Simulation summary

| Crystal | Symmetry | System | experiment | Functional | Bulk modulus [GPa] |
|---|---|---|---|---|---|
| Li$_3$In | Fm-3m | - | - | PBEsol | 27 |
| ordered AlAs$_{0.5}$Sb$_{0.5}$ | P3m1 | - | - | r2SCAN | 64 |
| B2 CdAu | - | - | - | AM05 | 123 |
| NbAs | I41md | on the lattice of NbP | NbAs (tetragonal, I41md): bulk modulus 179.6 GPa (powder, 300 K, high-pressure XRD) | PBEsol | 268 |
| NaSnN | P63mc | - | - | PET-MAD-S 1.6 (machine-learned potential) | 53 |
| Cd$_2$HgSTe$_2$ | P3m1 | - | - | PBEsol | 46 |
| W | - | - | bulk modulus 311 GPa (bcc, single crystal, 300 K, adiabatic) | AM05 | 337 |
| Ru | Fm-3m | - | Ru (P63/mmc): bulk modulus 320.8 GPa (300 K) | PBE | 312 |
| L12 ScAl3 | Pm-3m | - | bulk modulus 91.5 GPa (L12 ordered cubic, 298 K) | PBEsol | 92 |
| TiIr$_2$Al | P4/mmm | - | - | MACE-MPA-0 (machine-learned potential) | 261 |
| WSiC$_2$ | Pm | - | - | PET-OMAD-S (machine-learned potential) | 227 |
| YInO$_3$ | R32 | - | - | SevenNet-0 (machine-learned potential) | 143 |
| ordered ZnTe$_{0.25}$Se$_{0.5}$S$_{0.25}$ | P-42m | - | - | PBEsol | 64 |
| Hf4VN3 | P63/mmc | - | - | PET-OMat-S (machine-learned potential) | 176 |
| Co$_6$Cu | P-3m1 | - | - | PET-OMat-S (machine-learned potential) | 165 |
| Al3PAsSb | Cm | - | - | PBEsol | 69 |
| B4 MgS | - | - | MgS (Fm-3m): bulk modulus 78.9 GPa (powder, high-pressure equation of state) | LDA | 59 |
| WCo$_3$PtPd$_3$ | P-4m2 | - | - | MACE-MPA-0 (machine-learned potential) | 204 |
| BiSbSTe2 | R3m | - | - | optB88-vdW | 30 |
| Si$_8$C$_7$Ge | Pm | - | - | PET-OMAD-S (machine-learned potential) | 184 |
| α-quartz SiO$_2$ | P3$_2$21 | - | bulk modulus 38.3 GPa (single crystal, Hill average of measured single-crystal constants) | rigid-ion Morse (force field) | 38 |
| TiPb$_2$NbO$_6$ | Pmm2 | - | - | MACE-MPA-0 (machine-learned potential) | 76 |
| Bi$_4$Se$_3$ | R-3m | - | - | PET-OMAD-S (machine-learned potential) | 40 |
| HfSiC$_2$ | P3m1 | - | - | SevenNet-l3i5 (machine-learned potential) | 166 |